Simulation summary

* tetragonal La2CoPt3Ge4 in P-4m2, non-spin-polarized: DFT (PBEsol) density of electronic states g(E) within roughly 0.4 eV on either side of the Fermi level 0.640 states/eV per atom, total energy with respect to the ferromagnetically initialised solution 93.10 meV per Co atom
* ZrPt6Ag in Amm2: TM density of electronic states g(E) within roughly 0.4 eV on either side of the Fermi level 0.786 states/eV per atom
* tetragonal Pt2Ag in I4/mmm: DFT-LDA density of electronic states g(E) within roughly 0.4 eV on either side of the Fermi level 1.072 states/eV per atom
* trigonal Ir5Al7 in P3m1, in the unit cell of Ir5Co7: mBEEF density of electronic states g(E) within roughly 0.4 eV on either side of the Fermi level 0.399 states/eV per atom
* rhombohedral Zn2V3MnO8 in R-3m, ε_biax = +1.5% in the (0001) plane, all other strains zero: r2SCAN meta-GGA (remark: doubtful: the cells may be in different spin or electronic states, so their differences needn't come from the stated change) density of electronic states g(E) within roughly 0.4 eV on either side of the Fermi level 0.346 states/eV per atom
* low-temperature orthorhombic La2NiO4, under an applied pressure of 2.5 GPa: DFT (PBEsol) density of electronic states g(E) within roughly 0.4 eV on either side of the Fermi level 0.263 states/eV per atom, spin polarization near the Fermi level -40.92 %, largest local spin magnetic moment μ_spin 0.417 μB; vs expt.: La2NiO4 (Cmce) at ambient pressure: ordered moment = 1.7 μB (for Ni, roughly, by neutron diffraction)
* tetragonal Ba2ScBiO6 in P4/mmm, P4/mmm-type order, 33% pairs of dissimilar atoms: r2SCAN meta-GGA density of electronic states g(E) within roughly 0.4 eV on either side of the Fermi level 0.137 states/eV per atom, total energy with respect to the Fm-3m-ordered phase 60.15 meV per atom
* NiVO4 in P2/c, -2.25% uniaxial strain along [010], other dimensions held: DFT (PBEsol) density of electronic states g(E) within roughly 0.4 eV on either side of the Fermi level 0.437 states/eV per atom, spin polarization near the Fermi level 29.92 %, largest local spin magnetic moment μ_spin 0.542 μB, energy relative to the unstrained structure 5.603 meV per atom, applied uniaxial stress (σ > 0 for tension) -8.334 GPa
* tetragonal Mn2Pd12BiSb in I4/mmm, antiferromagnetic order between adjacent (101) planes: revTPSS density of electronic states g(E) within roughly 0.4 eV on either side of the Fermi level 0.707 states/eV per atom, largest local spin magnetic moment μ_spin 4.009 μB
* monoclinic Mg2Ta3O8 in C2/m: DFT-LDA density of electronic states g(E) within roughly 0.4 eV on either side of the Fermi level 0.257 states/eV per atom
* monoclinic TiMoTaC3 in C2/c: WC density of electronic states g(E) within roughly 0.4 eV on either side of the Fermi level 0.398 states/eV per atom
* TiMo3S2Te6 in P3m1, at 4.5 GPa: r2SCAN+rVV10 density of electronic states g(E) within roughly 0.4 eV on either side of the Fermi level 0.302 states/eV per atom
* orthorhombic ordered Hf0.5Zr0.5Nb3N4 in Fmmm: DFT (PBEsol) density of electronic states g(E) within roughly 0.4 eV on either side of the Fermi level 0.424 states/eV per atom
* Ba4NiBiO8 in Cmmm, +4.5% uniaxial strain along [001], other dimensions held: r2SCAN meta-GGA density of electronic states g(E) within roughly 0.4 eV on either side of the Fermi level 0.184 states/eV per atom, energy relative to the unstrained structure 16.12 meV per atom, applied uniaxial stress (σ > 0 for tension) 7.159 GPa
* trigonal Y3TiAl2O9 in P-3m1: r2SCAN meta-GGA density of electronic states g(E) within roughly 0.4 eV on either side of the Fermi level 0.258 states/eV per atom, spin polarization near the Fermi level 62.27 %, largest local spin magnetic moment μ_spin 0.512 μB
* Pb2IrO4 in P4/mmm: r2SCAN meta-GGA (remark: doubtful: a missing or small moment may come from starting with too little spin, or none) density of electronic states g(E) within roughly 0.4 eV on either side of the Fermi level 0.762 states/eV per atom
* triclinic Co2Ni3Pt5Cu6 in P1, P1-type order, 59% pairs of dissimilar atoms: BEEF-vdW density of electronic states g(E) within roughly 0.4 eV on either side of the Fermi level 0.969 states/eV per atom, spin polarization near the Fermi level -45.47 %, largest local spin magnetic moment μ_spin 1.769 μB
* rhombohedral Mg2ScWO6 in R3, R3-type order, 100% pairs of dissimilar atoms: revTPSS density of electronic states g(E) within roughly 0.4 eV on either side of the Fermi level 0.552 states/eV per atom
* wolframite-type FeWO4, biaxially strained by +2.25% in the (001) plane: SCAN density of electronic states g(E) within roughly 0.4 eV on either side of the Fermi level 0.377 states/eV per atom, spin polarization near the Fermi level -99.40 %, largest local spin magnetic moment μ_spin 3.694 μB; vs expt.: FeWO4 (P2/c): ordered moment = 4.75 μB (for Fe, at 30 K, by neutron diffraction, on a powder)
* monoclinic Zr3W3C5 in Cm, biaxially strained by -1% in the (001) plane: LAK density of electronic states g(E) within roughly 0.4 eV on either side of the Fermi level 0.351 states/eV per atom
* tetragonal BiO2 in I41/amd: HSE06 hybrid DFT density of electronic states g(E) within roughly 0.4 eV on either side of the Fermi level 0.192 states/eV per atom
* Re3FeCo4 in I4/mmm: r2SCAN meta-GGA (remark: doubtful) density of electronic states g(E) within roughly 0.4 eV on either side of the Fermi level 0.860 states/eV per atom, largest local spin magnetic moment μ_spin 2.607 μB
* Fe5Co6In in Immm, +0.8% biaxial strain in the (001) plane: r2SCAN meta-GGA density of electronic states g(E) within roughly 0.4 eV on either side of the Fermi level 0.261 states/eV per atom, spin polarization near the Fermi level 11.75 %, largest local spin magnetic moment μ_spin 3.118 μB, energy relative to the unstrained structure 1.905 meV per atom, avg. in-plane stress (+ = tension) 3.122 GPa
* tetragonal Ta4CrFe3 in I4/mmm, I4/mmm-type order, 42% pairs of dissimilar atoms: r2SCAN meta-GGA density of electronic states g(E) within roughly 0.4 eV on either side of the Fermi level 0.692 states/eV per atom, spin polarization near the Fermi level 43.85 %, largest local spin magnetic moment μ_spin 1.523 μB